Crystal; Symmetry; System; Theory; Result; experimental value
MnN; Fm-3m; -; PET-OMat-S (machine-learned potential); formation energy -0.28 eV/atom; -
YNbO4; P-4m2; -; GW (G₀W₀@LDA); theoretical smallest direct gap 3.208 eV; YNbO4 (C2/c): band gap = 4.1 eV (powder, absorption edge and luminescence excitation)
InAlP2; P3m1; -; HSE06; theoretical smallest direct gap 2.300 eV; Al0.5In0.5P (alloy, F-43m): smallest direct gap = 2.61 eV (film, 6e+17 carriers per cm³, p-type cladding layer in laser structure, photoreflectance)
GeSnS3Se; P3m1; -; HSE06; theoretical band gap 0.58 eV; -
8H-ZnS; -; (10-10) biaxial strain, ε = +0.5%; PBEsol; "lattice constant c 24.90 Å; density 4.181 g/cm³; mean distance to the nearest neighbour 2.322 Å; shortest distance from S to its first shell of neighbours 2.321 Å; longest distance from S to its first shell of neighbours 2.331 Å; strain normal to the (10-10) plane -0.405 %"; "unstrained ZnS (8H, P63mc): a = 3.82, c = 24.96 Å; unstrained ZnS (hexagonal, P63mc): density = 3980 kg/m³ (298 K)"
RbKCoF5; C2/m; -; PBE+U; largest spin moment on one atom 3.230 μB; -
CrWN2; P-6m2; -; rSCAN; theoretical band gap 0.00 eV; -
Si2GeN4; P21/m; uniaxial [010] strain of +2%; PBE; hole mass (harmonic mean over directions) 1.049 m_e; -